Cs2TiF6 (space group P-3m1) / PBEsol / mean atomic volume: 18 A^3/atom; vs lab value: volume 18.59 Å³/atom (295 K, diffraction)
monoclinic Pt2SSe3 (space group P21/m) / LDA / density of states N(E) averaged over approximately E_F ± 0.4 eV: 0.235 states/eV per atom
trigonal MnZnO2 (space group P3m1), non-spin-polarized / PBEsol / mean atomic volume: 11 A^3/atom
monoclinic ScGa4Al3N8 (space group Pm), -1% [100] uniaxial strain / r2SCAN / maximum first-shell bond length around scandium: 2.117 Å / average transverse strain: 0.266 %
monoclinic Cu2Mn2AsSb (space group P21/m), -4.5% [100] uniaxial strain / PBE / mean atomic volume: 16 A^3/atom
cubic Er3Ni6Si2 (space group Im-3m) / PBE / formation energy from the elements: -0.7 eV atom⁻¹
trigonal AlBAs2 (space group P-3m1) / rVV10 / density of states N(E) averaged over approximately E_F ± 0.2 eV: 0.376 states/eV per atom
cubic LiHgP (space group F-43m), under biaxial strain of +2% in the (111) plane / HSE06 (remark: doubtful: the gap is so narrow that the bands may be crossed or inverted) / calculated band gap: 0.1 eV